Calculated properties

DFT (PBEsol) run on YMn3Al3GaO12 (space group #148) (remark: not the ground state) finished: atomic volume = 9 Å³/atom
DFT (r2SCAN) run on MgY2 (space group #63) finished: atomic volume = 29 Å³/atom
r2SCAN+D3(BJ) run on Y2Rh2Zn (space group #71) finished: atomic volume = 19 Å³/atom
DFT (PBEsol) run on LaScAl2O6 (space group Imm2) finished: atomic volume = 10 Å³/atom
MACE-MPA-0 (machine-learned potential) run on TaPO5 (space group #129) finished: atomic volume = 12 Å³/atom; vs experiment: TaPO5 (P21/c): volume = 14.08 Å³/atom (diffraction)
PET-OMat-S (machine-learned potential) run on In8Al4P6Sb3As3 (space group #8) finished: atomic volume = 27 Å³/atom
r2SCAN+D3(BJ) run on HfNbIn (space group #107) finished: atomic volume = 20 Å³/atom
DFT (PBEsol) run on ZnO (space group #160) finished: atomic volume = 12 Å³/atom; vs experiment: ZnO (P63mc): volume = 11.90 Å³/atom (298 K, diffraction)
DFT (PBEsol) run on MnFe5Ni4 (space group #47) (remark: doubtful) finished: atomic volume = 11 Å³/atom
DFT (PBEsol) run on Li8SO3 (space group #221) finished: atomic volume = 10 Å³/atom
DFT (r2SCAN) run on Ag3Al4 (space group #166) finished: atomic volume = 16 Å³/atom
Stillinger-Weber (force field) run on CdZnSeTe (space group #9) finished: atomic volume = 28 Å³/atom
DFT (PBEsol) run on CuAg3Ge4P4S4 (space group R3m) finished: atomic volume = 20 Å³/atom
DFT (PBEsol) run on Ni3Cu5In4 (space group #164) finished: atomic volume = 14 Å³/atom
DFT (PBEsol) run on PdAgS4 (space group #13) finished: atomic volume = 19 Å³/atom
DFT (r2SCAN) run on Cr2Co5NiS8 (space group #119) finished: atomic volume = 17 Å³/atom
hybrid DFT (HSE06) run on IrCo2Al4 (space group #65) finished: atomic volume = 13 Å³/atom
DFT (PBEsol) run on AlB2N2P (space group #119) finished: atomic volume = 9 Å³/atom
PET-OMat-S+D3(BJ) (machine-learned potential) run on BeZnS2 (space group #122) finished: atomic volume = 16 Å³/atom
DFT (PBEsol) run on Cr4Cu2CN (space group #25) finished: atomic volume = 10 Å³/atom
hybrid DFT (HSE06) run on HfTi3V2Ta4C10 (space group #6) finished: atomic volume = 10 Å³/atom
PET-OMat-S (machine-learned potential) run on Sc2Si3Ge3 (space group C2/m) finished: atomic volume = 18 Å³/atom
DFT (r2SCAN) run on Zn4Se3Te (space group #121) finished: atomic volume = 24 Å³/atom
DFT (r2SCAN) run on Co2Ag3Cu (space group #156) finished: atomic volume = 14 Å³/atom